Calculated properties

In experiments on BiTe (P-3m1), the formation enthalpy is -34 kJ/mol (298 K, EMF of concentration cells).
Task: estimate the LDA result for BiTe (space group F-43m).
Answer: energy of formation 0.3 eV per atom

Task: estimate the r2SCAN+D3(BJ) result for In2 S2 Se1 (space group R-3m).
Answer: energy of formation -0.7 eV per atom

Task: estimate the HSE06 result for ZnAl4As4S (space group R3m).
Answer: energy of formation -0.7 eV per atom

Task: estimate the PBEsol result for HfZrSiSe6 (space group P3m1).
Answer: energy of formation -0.6 eV per atom